AsB₂P (No. 122) | r2SCAN | static k value 9.2
Sr2CaO3 (P-3m1) | SOGGA | orientationally averaged effective hole mass (harmonic average) 0.798 m_0 | Hill shear modulus 63.88 GPa | modulus of elasticity (Hill average) 158.0 GPa | elastic constant C11 179.8 GPa | elastic constant C12 57.69 GPa
AgAuCuSbSe4 (P222) | PET-MAD-S 1.6 (machine-learned potential) | average volume per atom 23.5 A^3/atom
AlAs₂In₅Sb₄ (No. 156), -2% biaxial strain in the (0001) plane | B3PW91 | computed band-gap energy 0.44 eV
MgLaSn (I4/mmm) | PBEsol | unit cell dimension a 4.529 Å | length of lattice vector c 16.34 Å | density 5.589 g cm⁻³ | average nearest-neighbour interatomic distance 3.157 Å
TeO2 (C2), +1.5% biaxial strain in the (100) plane | r2SCAN+SOC | average volume per atom 16.2 A^3/atom [experiment: unstrained TeO2 (P41212): volume 14.66 Å³/atom (diffraction)]
Ba₃O₇Sn₂ (No. 65), +2% biaxial strain in the (001) plane | TASK | computed minimum direct band gap 3.302 eV
V3Se2 (I4/mmm) | r2SCAN+rVV10 | near-Fermi-level density of states (DOS, window half-width ≈ 0.2 eV) 0.605 states/eV per atom
BaPbTe₂ (No. 166) | GW (G0W0@PBE) | computed band-gap energy 2.19 eV
ordered Sn₀.₁₂₅Ge₀.₆₂₅Si₀.₂₅ (No. 25) | r2SCAN-L (remark: doubtful: it includes the strain energy of another functional's geometry) | formation enthalpy 0.05 eV atom⁻¹
OSbYZn (No. 129) | evGW0@r2SCAN | computed minimum direct band gap 1.325 eV
PdSn₂ (No. 58) | HSEsol | near-Fermi-level density of states (DOS, window half-width ≈ 0.2 eV) 0.313 states/eV per atom
Al₄CdSb₄Te (No. 160) | mBEEF | orientationally averaged effective hole mass (harmonic average) 0.222 m_0
Au2GeSSe2 (Imm2) | PET-MAD-S 1.6 (machine-learned potential) | lowest zone-center optical phonon frequency (negative if imaginary) 17.54 cm^-1
Ga3AlSbP3 (Pm) | MACE-MPA-0 (machine-learned potential) | incompressibility 73 GPa
Mn2HfGeN4 (Cm) | HSE06 (remark: not the ground state) | formation enthalpy -0.36 eV atom⁻¹
TiPt2Se6 (P-3m1) | r2SCAN+D3(BJ) | computed band-gap energy 0.00 eV
B₈CrV₃ (No. 191) | HSE06 | formation enthalpy -0.67 eV atom⁻¹
LiMgSb (P63mc) | EV93 | average high-frequency dielectric constant 10.17 | mean long-wavelength refractive index 3.189
As₃CdMgSbSn₂ (No. 8) | PBEsol | near-Fermi-level density of states (DOS, window half-width ≈ 0.2 eV) 0.081 states/eV per atom
NNi₃Sn (No. 221) | vdW-DF3-opt2 | lowest zone-center optical phonon frequency (negative if imaginary) -49.20 cm^-1
InPt₂Sc (No. 63) | PBEsol | average volume per atom 17.1 A^3/atom
HgRb₂Se₂ (No. 139) | PET-OMat-S (machine-learned potential) | isotropic average of the lattice thermal conductivity tensor at 300 K 0.705 W/(m K) | κL (⊥ c, 300 K) 0.805 W/(m K) | lattice thermal conductivity parallel to c (300 K) 0.506 W/(m K) | mean κ_lat of the monoisotopic crystal at T = 300 K 0.707 W/(m K)
B₂VW₂ (No. 127) | LDA | average volume per atom 10.6 A^3/atom